Calculated properties

* RhCu (R-3m, #166), using the PtCu cell parameters: HSE06 hybrid DFT calculated band gap 0.0 eV
* 4Ha-tantalum diselenide: rVV10 calculated band gap 0.0 eV; vs experiment: TaSe2 (P63/mmc): band gap = 0 eV (a metal, no gap)
* InHBr₂ (P6₃/mmc, #194): HSE06+D3 calculated band gap 1.4 eV
* PtNi3 (R-3m): HSE06 hybrid DFT calculated band gap 0.0 eV
* BaSrCu2Sb2 (Imm2): HISS (remark: doubtful) calculated band gap 0.6 eV
* CoAsO₄ (C2/m, #12), at p = 4 GPa: HSE06+D3(BJ) calculated band gap 4.3 eV
* AgCuF₆ (P312, #149), +2.4% [11-20]/[1-100] shear strain: HSE06 hybrid DFT calculated band gap 2.2 eV
* Ca₂Ir₂Ag (Immm, #71): GGA-PBEsol calculated band gap 0.0 eV
* CdI2-type hafnium diselenide, +4.5% [1-100]/[0001] shear strain: r²SCAN+D3(BJ) calculated band gap 0.8 eV; vs experiment: unstrained HfSe2 (CdI2 type, P-3m1): band gap = 1.13 eV (indirect, optical absorption)
* In2Ga2BAs5 (I-4m2), +4.5% uniaxial strain along [110], other dimensions held: HISS calculated band gap 0.7 eV
* Ti₃RhNi₂ (P4/mmm, #123): GGA-PBEsol calculated band gap 0.0 eV
* MgCd₂Se₂Te (Cmc2₁, #36), using the MgZn₂Se₂Te cell parameters: HSE06 hybrid DFT calculated band gap 1.8 eV
* TaCo2B2 (I4/mmm), -0.75% biaxial strain in the (110) plane: HSE03 calculated band gap 0.0 eV
* BeHgGeS₄ (I-4, #82), using the BeHgGeSe₄ cell parameters: HISS calculated band gap 2.7 eV
* PbSiC₃ (R-3m, #166): HSE06 hybrid DFT calculated band gap 0.0 eV
* Ba2GeSe4 (Ama2), -0.8% biaxial strain in the (001) plane: r2SCAN meta-GGA calculated band gap 2.2 eV